Within DFT-HSE06, zirconium nickel stannide half-Heusler is found to have a calculated least direct gap of 1.23 eV. Experiment gives it a smallest direct gap of 1.0 eV (half-Heusler, single crystal, optical reflectivity with Kramers-Kronig analysis).
Within r²SCAN+DMFT at 600 K with no U on the anions, paramagnetic, from the conductivity under 0.5 eV, hexagonal barium cobaltate is found to have a plasma energy of the conductivity under 0.5 eV by DMFT of 1.86 eV.